Task: estimate the PBEsol result for orthorhombic Ag₂PdF₃Br [Amm2, no. 38] (remark: without LO-TO splitting).
Answer: highest phonon wavenumber at q = 0 (without LO–TO splitting) 503 1/cm

Task: estimate the PBEsol result for hexagonal Pt₃Pd₃GeSi₂ [P-62m, no. 189].
Answer: enthalpy of formation -0.7 eV per atom

Q: What does MS-PBEl give for GdSnS [P4/nmm]?
A: The density of electronic states g(E) within roughly 0.2 eV on either side of the Fermi level is 0.404 states/eV per atom, the spin polarization near the Fermi level is -13.12 % and the largest local magnetic moment (spin contribution) is 6.857 μ_B.

Q: What does PET-OMAD-S (machine-learned potential) give for tetragonal Nb₄Ru₃Al [P4/mmm, no. 123]?
A: The bulk modulus is 191 GPa.

Q: What does PET-OMAD-S (machine-learned potential) give for cubic CaZn₂In [Fm-3m, no. 225]?
A: The G_H is 23.44 GPa, the Young's modulus E in the Hill approximation is 60.98 GPa, the elastic constant C11 is 70.84 GPa, the elastic constant C12 is 41.16 GPa, the elastic constant C44 is 31.84 GPa and the Voigt-Reuss-Hill Poisson ratio ν_VRH is 0.301.

Q: What does r²SCAN+D3(BJ) give for HfTiSe4 [P2/m] (at 4 GPa)?
A: The V/N is 22 A^3/atom.

Q: What does r2SCAN give for orthorhombic Ta₃Au [Cmmm, no. 65]?
A: The V/N is 18 A^3/atom.
Experiment gives Ta3Au (Pm-3n) a volume of 17.78 Å³/atom (diffraction).

Q: What does PBEsol give for Rb2GaScO4 [P2/m] (on the lattice of K2GaScO4) (remark: without LO-TO splitting)?
A: The highest phonon wavenumber at q = 0 (without LO–TO splitting) is 579 1/cm.

Q: What does r²SCAN+rVV10 give for tetragonal MnNi₂CuN [P4/mmm, no. 123] (remark: not the ground state)?
A: The V/N is 11 A^3/atom.

Q: What does r2SCAN give for rhombohedral CaZrN₂ [R-3m, no. 166] (under 8 GPa pressure)?
A: The volumetric change is -4.100 %.

Task: estimate the vdW-DF3-opt1 result for rhombohedral CaMgPt₂O₆ [R3, no. 146].
Answer: theoretical band-gap energy 1.1 eV

Task: estimate the SCAN result for Y3PdLiAg [I4/mmm] (remark: doubtful: it includes the strain energy of another functional's geometry).
Answer: enthalpy of formation -0.5 eV per atom

Task: estimate the HSE12s+SOC result for rhombohedral RbTlO [R3m, no. 160].
Answer: theoretical lowest direct band-gap energy E_dir 2.626 eV, G_H 11.42 GPa, Young's modulus E in the Hill approximation 30.24 GPa, elastic constant C11 47.46 GPa, elastic constant C12 28.54 GPa and elastic constant C13 12.05 GPa

Task: estimate the r²SCAN+SOC result for trigonal Zr₃C₂ [P-3m1, no. 164].
Answer: density of electronic states g(E) within roughly 0.2 eV on either side of the Fermi level 0.496 states/eV per atom

Task: estimate the SevenNet-0+D3(BJ) (machine-learned potential) result for trigonal HfPtS₄ [P-3m1, no. 164] (remark: without LO-TO splitting).
Answer: highest phonon wavenumber at q = 0 (without LO–TO splitting) 344 1/cm

Task: estimate the HSE06 result for rhombohedral CsK₂InCl₆ [R3, no. 146].
Answer: theoretical lowest direct band-gap energy E_dir 5.379 eV

Q: What does r2SCAN give for cubic MgCd₃ [Pm-3m, no. 221] (remark: without LO-TO splitting)?
A: The highest phonon wavenumber at q = 0 (without LO–TO splitting) is 192 1/cm.

Task: estimate the r2SCAN result for cadmium telluride (ε_biax = +2% in the (111) plane, all other strains zero).
Answer: average nearest-neighbor distance ⟨d_NN⟩ 2.867 angstrom, shortest Te nearest-neighbour distance 2.867 angstrom and d_max from Te to its first coordination shell 2.882 angstrom

Task: estimate the r2SCAN result for tetragonal Ti₂Ir [I4/mcm, no. 140] (in the Zr₂Ir lattice).
Answer: lowest q = 0 optical phonon frequency ν_opt (minus sign if imaginary) 75.27 1/cm

Task: estimate the GFN1-xTB (tight binding) result for orthorhombic Ga₅AlN₆ [Cmmm, no. 65] (-2% equibiaxial strain in (001)).
Answer: energy relative to the unstrained structure 6.900 meV/atom and ⟨σ_∥⟩ (tension positive) -5.266 GPa

Q: What does r²SCAN+D3(BJ)-ATM give for SnGeS4 [Pc]?
A: The average high-frequency dielectric constant is 5.530 and the n_∞ (orientational average) is 2.352.

Q: What does rVV10 give for triclinic Hf₂Se₄I₃Br [P1, no. 1]?
A: The V/N is 31 A^3/atom.

Q: What does PBEsol give for tetragonal B₂CSe [I-42d, no. 122] (remark: doubtful)?
A: The average high-frequency dielectric constant is 8.850 and the n_∞ (orientational average) is 2.975.

Task: estimate the PBEsol+DMFT result for tetragonal MnCo₃Ga₄ [P4/mmm, no. 123].
Answer: largest persistent d-electron local moment in the paramagnet 2.757 μ_B and instantaneous d-shell moment (maximum over sites) 3.119 μ_B